DFT results

Crystal	Space group	System	Method	Aggregate compressional wave velocity V$_{P}$ [km s⁻¹]	Polycrystalline transverse sound velocity [km s⁻¹]	θ$_{D}$ from elastic constants [K]	experimental value
cubic CSiO$_{4}$	F$\bar{4}$3m	-	MACE-MPA-0 (machine-learned potential)	11.40	5.748	806.5	-
wolfram (W)	-	-	GFN1-xTB (tight binding)	5.177	2.848	367.1	longitudinal speed of sound = 5.41 km/s (bulk (plate) velocity, drawn), transverse speed of sound = 2.9 km/s, Debye temperature = 312 K (298 K)
rock-salt ZnTe	Fm-3m	-	CHGNet 0.3.0 (machine-learned potential)	2.962	1.250	145.4	ZnTe (F-43m): longitudinal speed of sound = 3.8 km/s (298 K), Debye temperature = 225 K (from low-temperature elastic constants, on a single crystal)
B2 MgY	-	-	CHGNet 0.3.0 (machine-learned potential)	4.159	1.616	180.7	-
HfO2	Pa-3	-	PET-OMAD-S (machine-learned potential)	6.103	3.225	479.0	HfO2 (P21/c): Debye temperature = 484 K (polycrystal, from elastic constants, from sonic-resonance elastic moduli)
zinc-blende magnesium telluride	-	-	PET-OMat-S (machine-learned potential)	3.366	1.534	158.0	-
cubic K$_{2}$SbNbO$_{6}$	Fm$\bar{3}$m	-	SevenNet-l3i5 (machine-learned potential)	7.943	4.667	653.1	-
B2 FeCo	Pm$\bar{3}$m	-	MEAM (force field)	6.321	3.191	469.5	-
L12 SnPd3	Pm-3m	-	DFT-PBEsol	4.811	2.397	319.8	-
cubic Cs$_{2}$RbGaF$_{6}$	Fm$\bar{3}$m	-	PET-OMAD-S (machine-learned potential)	3.519	1.820	227.3	-
cubic scandium(III) nitride (ScN)	F$\bar{4}$3m	fixed InN cell	MACE-MPA-0 (machine-learned potential)	6.865	3.561	468.9	unstrained ScN (Fm-3m): Debye temperature = 721 K
Mg4SnSiO8	F-43m	-	MACE-MPA-0 (machine-learned potential)	8.062	4.445	667.1	-